DFT results

According to CAM-B3LYP, α-PbO (P4/nmm) has a calculated Eg of 4.51 eV. Measurements on it find a band gap of 1.9 eV (tetragonal alpha-PbO, optical measurement).
According to GLLB-SC, B4P2AsSb (Pmm2) (at 5 GPa) has a calculated smallest direct gap of 1.110 eV.